Computed values

1. Hf5ZrN6 (space group P-6m2): DFT (PBEsol) bulk modulus 282 GPa
2. Sn8GaAlIn2P4 (space group P-6m2): PET-MAD-S 1.6 (machine-learned potential) bulk modulus 50 GPa
3. MgScSe2I (space group I-4m2): MACE-MPA-0 (machine-learned potential) bulk modulus 37 GPa
4. Ga3In2PAs4 (space group R3m): PET-OMAD-S (machine-learned potential) bulk modulus 61 GPa
5. HfSn3C4 (hafnium tin carbide) (space group P-43m): DFT (PBE) bulk modulus 129 GPa
6. Zn2SiO4 (space group Pbam): rigid-ion Morse (force field) bulk modulus 201 GPa
7. ordered RuGe0.5Si0.5 (space group P2_1): PET-OMAD-S (machine-learned potential) bulk modulus 185 GPa
8. ordered GaTe0.5Se0.5 (space group P3m1): PET-OMat-S+D3(BJ) (machine-learned potential) bulk modulus 28 GPa
9. Al4PSb2As (space group Cm): DFT (PBE) bulk modulus 60 GPa
10. RuCuAl4 intermetallic (space group I422): MACE-MPA-0 (machine-learned potential) bulk modulus 107 GPa
11. Zn4TeSeS2 (space group P-42m): PBEsol+D3(BJ) bulk modulus 71 GPa
12. ordered Zn0.75Cd0.25O (space group P-43m): MACE-MPA-0+D3(BJ) (machine-learned potential) bulk modulus 123 GPa
13. TaMoN2 (space group P-6): PET-OMat-S (machine-learned potential) bulk modulus 306 GPa
14. Al6InCd2Sr3Sb3 (space group P31m): PET-OMAD-S (machine-learned potential) bulk modulus 41 GPa
15. chalcopyrite cadmium silicon arsenide: PET-MAD-S 1.6+D3(BJ) (machine-learned potential) bulk modulus 67 GPa
16. BiSbSe2Te (space group R3m): PET-OMat-S+D3(BJ) (machine-learned potential) bulk modulus 31 GPa [experiment: BiSbSe2Te (alloy, R-3m): bulk modulus = 46.5 GPa (high-pressure X-ray diffraction)]
17. Sr3GaN3 (strontium gallium nitride) (space group P6_3/m): DFT (PBE) bulk modulus 61 GPa
18. CaSnTe2 (calcium tin telluride) (space group P4/mmm): PET-MAD-S 1.6 (machine-learned potential) bulk modulus 41 GPa
19. SnPb3Te4 (tin lead telluride) (space group Pm-3m): DFT (PBE) bulk modulus 39 GPa
20. ZrTiPt2Si4 (space group Pm): PET-OMat-S (machine-learned potential) bulk modulus 143 GPa
21. lanthanum zirconate pyrochlore: DFT (PBEsol) bulk modulus 169 GPa [experiment: bulk modulus = 168 GPa (powder, synchrotron XRD in a diamond anvil cell)]
22. Ti2Ni2GePt (space group Pmn2_1): SevenNet-l3i5 (machine-learned potential) (remark: doubtful: it relaxed to a cell whose proportions differ from the given one's by over 8%) bulk modulus 154 GPa
23. Th8CdCu3 (space group P422): SevenNet-0 (machine-learned potential) bulk modulus 76 GPa
24. PtAuSn6Ge2 (platinum gold tin germanide) (space group P1): PET-OMat-S (machine-learned potential) bulk modulus 55 GPa